{"compound": "γ-copper monoiodide", "system": "at 0.5 GPa", "method": "LDA", "remark": "without LO-TO splitting", "maximum zone-center phonon frequency (no LO-TO splitting) [cm^-1]": 160, "measured": "CuI (F-43m) at ambient pressure: highest zone-centre phonon 126 cm⁻¹ (300 K, inelastic neutron scattering)"}